DFT results

Task: estimate the HISS result for a (100)-oriented surface of Hf₄Fe (I4/m, tetragonal) (3.8 Å film).
Answer: calculated band gap 0.0 eV

Q: What does DFT-HSE06 give for Mg₂Pd₄AuBi (R3̄m, rhombohedral)?
A: The calculated band gap is 0.0 eV.

Task: estimate the MS2 result for indium(II) telluride (I4/mcm, tetragonal).
Answer: calculated band gap 0.0 eV
In the lab, InTe (I4/mcm) shows a band gap of 0.22 eV (polycrystal, optical absorption).

Q: What does HSE06+D3(BJ) give for PdSeS (P3m1)?
A: The calculated band gap is 0.0 eV.
Experimentally, PdSeS (alloy, Pbca) has a band gap of 0.65 eV.

Task: estimate the DFT-HSE06 result for the (100) surface of AgCuHgSiS4 (I-4) (11.0 Å film).
Answer: calculated band gap 0.0 eV

Q: What does DFT-HSE06 give for ordered Hf₀.₅Ti₀.₅Nb₀.₅Ta₀.₅C₂ (P1̄, triclinic)?
A: The calculated band gap is 0.0 eV.

Task: estimate the WC result for Y₆Lu₂O (Fm3̄m, cubic).
Answer: calculated band gap 0.0 eV

Task: estimate the r2SCAN+D3(BJ) result for Zr₃NbPd₂ (P4/mmm, tetragonal).
Answer: calculated band gap 0.0 eV